{"compound": "Ge6Pb2Si3Sn", "space_group": "P31m", "system": "-0.8% biaxial strain in the (0001) plane", "method": "GGA-PBEsol", "remark": "without LO-TO splitting", "top optical phonon [cm⁻¹]": 346}
{"compound": "MgO2Sn", "system": "nanosheet, -1% biaxial strain in its plane", "method": "r2SCAN meta-GGA", "mean distance to the nearest neighbour [Å]": 2.003, "height between the outermost atoms [Å]": 6.865, "shortest distance from O to its first shell of neighbours [Å]": 1.938}
{"compound": "CdS3Te3Zn5", "space_group": "P3m1", "method": "GGA-PBE", "remark": "doubtful: it includes the strain energy of another functional's geometry", "energy of formation [eV per atom]": -0.51}
{"compound": "Cl3In", "system": "nanosheet", "method": "GGA-PBEsol", "calculated smallest direct gap [eV]": 4.001}
{"compound": "ordered Ge0.4Si0.6", "space_group": "R3m", "method": "GGA-PBE", "volume [Å³ per atom]": 21.6}
{"compound": "Cr3Si-type GeV3", "expt.": "volume = 13.69 Å³/atom (diffraction)", "method": "PET-OMAD-S (machine-learned potential)", "volume [Å³ per atom]": 13.0}
{"compound": "RhW", "space_group": "P4/mmm", "method": "r2SCAN meta-GGA", "density of states within about 0.2 eV of the Fermi level [states/eV per atom]": 0.441, "mean Fermi velocity [10⁵ m/s]": 7.931}
{"compound": "Se2Ta", "space_group": "P6_3/mmc", "method": "r2SCAN+rVV10", "elastic constant C33 [GPa]": 49.01, "elastic constant C44 [GPa]": 8.77, "Poisson's ratio (Hill average)": 0.267}
{"compound": "ScSn2Ta", "space_group": "Pmn2_1", "method": "GGA-PBE", "density of states within about 0.4 eV of the Fermi level [states/eV per atom]": 0.496}
{"compound": "O2Ti(B)", "system": "-2% uniaxial strain along [010]", "expt.": "unstrained TiO2 (P42/mnm): volume = 10.41 Å³/atom (diffraction)", "method": "GGA-PBE", "volume [Å³ per atom]": 12.1}
{"compound": "S4SnW", "system": "nanosheet", "method": "PBEsol+SOC", "work function [eV]": 5.55}
{"compound": "ordered WSe1.75Te0.25", "space_group": "Pm", "system": "+0.8% biaxial strain in the (001) plane", "method": "GFN1-xTB (tight binding)", "volume [Å³ per atom]": 19.1}
{"compound": "F4LiV", "space_group": "I4_1md", "system": "+1.2% biaxial strain in the (100) plane", "method": "GGA-PBE", "remark": "doubtful", "density of states within about 0.4 eV of the Fermi level [states/eV per atom]": 0.502, "spin polarisation near the Fermi level [%]": 100}
{"compound": "Fe2Pt", "space_group": "I4/mmm", "method": "MACE-MPA-0 (machine-learned potential)", "volume [Å³ per atom]": 13.4}
{"compound": "C3HfTi2", "space_group": "P-3m1", "method": "GGA-PBE", "resistivity times mean free path, ρλ (along c) [10⁻¹⁶ Ω m²]": 22.34}
{"compound": "Ca2N3V", "space_group": "C2/c", "method": "r2SCAN meta-GGA", "mean electronic relative permittivity": 6.359, "long-wavelength refractive index (mean over directions)": 2.522}
{"compound": "LaGa2N3", "space_group": "P-3m1", "method": "GGA-PBEsol", "density [g/cm³]": 7.377, "mean distance to the nearest neighbour [Å]": 2.246, "lattice constant a [Å]": 3.263, "lattice constant c [Å]": 7.819, "mean distance from the Ga site to its 6 nearest neighbours [Å]": 2.212}
{"compound": "ordered Ga0.25Al0.75N", "space_group": "P3m1", "system": "+3% biaxial strain in the (0001) plane, other dimensions held", "expt.": "Ga0.25Al0.75N (alloy, wurtzite, P63mc): band gap = 5.25 eV (film, 300 K, deep-UV photoluminescence)", "method": "PBE0@PBE", "calculated band gap [eV]": 4.84}
{"compound": "EuAl2Si2", "space_group": "P-3m1", "system": "+1.5% uniaxial strain along [0001]", "method": "PBE+U", "largest spin moment on one atom [μB]": 6.825}
{"compound": "Ge2N2O", "space_group": "Cmc21", "expt.": "a = 9.312, b = 5.755, c = 5.105 Å (diffraction, on the paper's own axes)", "method": "GGA-PBE", "lattice constant a [Å]": 9.459, "lattice constant b [Å]": 5.849, "lattice constant c [Å]": 5.193, "density [g/cm³]": 4.375, "mean distance to the nearest neighbour [Å]": 1.816, "shortest distance from Ge to its first shell of neighbours [Å]": 1.793}
{"compound": "MoV3W4Zr2", "space_group": "Cmm2", "system": "+2% uniaxial strain along [010]", "method": "GGA-PBEsol", "volume [Å³ per atom]": 15.8}
{"compound": "AsGa", "system": "-3% biaxial strain in the (001) plane", "method": "r2SCAN meta-GGA", "lowest optical phonon at the zone centre (negative if imaginary) [cm⁻¹]": 279.8}
{"compound": "BN", "space_group": "Fmm2", "system": "-1.2% uniaxial strain along [100]", "expt.": "unstrained BN (F-43m): volume = 5.91 Å³/atom (diffraction)", "method": "DFT-LDA", "volume [Å³ per atom]": 8.8}
{"compound": "Li3PS4", "space_group": "I-42m", "method": "optB88-vdW", "lowest optical phonon at the zone centre (negative if imaginary) [cm⁻¹]": 93.09}
{"compound": "Hf2Pd", "space_group": "I4/mmm", "method": "r2SCAN meta-GGA", "energy of formation [eV per atom]": -0.52}
{"compound": "trigonal Se", "system": "at 4 GPa", "method": "PBE+D3(BJ)", "change in volume [%]": -10.53}
{"compound": "Cd6S2SeTe3", "space_group": "Cm", "system": "+2% biaxial strain in the (001) plane", "method": "PET-MAD-S 1.6 (machine-learned potential)", "volume [Å³ per atom]": 31.1}
{"compound": "Li2O6SbV", "space_group": "P4/m", "method": "PET-OMat-S (machine-learned potential)", "lowest optical phonon at the zone centre (negative if imaginary) [cm⁻¹]": -451.8}
{"compound": "Cu3Au-type MnNi3", "system": "-2% uniaxial strain along [111]", "expt.": "unstrained MnNi3 (Pm-3m): volume = 11.60 Å³/atom (diffraction)", "method": "GGA-PBE", "volume [Å³ per atom]": 11.2}
{"compound": "WS3", "space_group": "P6/mmm", "method": "GGA-PBEsol", "volume [Å³ per atom]": 27.3}
{"compound": "Ag2NiSn", "space_group": "Pmmn", "method": "TPSS", "remark": "doubtful: it includes the strain energy of another functional's geometry", "energy of formation [eV per atom]": 0.00}
{"compound": "CuSbSe2", "space_group": "P3m1", "method": "GGA-PBE", "density of states within about 0.2 eV of the Fermi level [states/eV per atom]": 0.492, "mean Fermi velocity [10⁵ m/s]": 4.038}